LiIr3 (Imm2): calculated and measured properties

Volume
- experiment: 13.57 Å³/atom (diffraction)
- calculated, GGA-PBEsol: 13.46 Å³/atom
- calculated, r²SCAN: 13.59 Å³/atom
- calculated, GGA-PBE: 13.88 Å³/atom
- calculated, PET-OMat-S (machine-learned potential): 13.87 Å³/atom